When Na3MgYSe4 (space group P-43m) is calculated with r2SCAN, the volume is 28.5 Å³ per atom. Experiment gives GeS (Pnma) a volume of 20.48 Å³/atom (diffraction). We ran PET-MAD-S 1.6 (machine-learned potential) on cubic GeS (space group Fm-3m) and found that its volume is 19.9 Å³ per atom. We ran r2SCAN on HgZn3S3Se (space group P3m1) and found that its volume is 21.7 Å³ per atom. We ran WC on cubic GaSb and found that its volume is 28.4 Å³ per atom.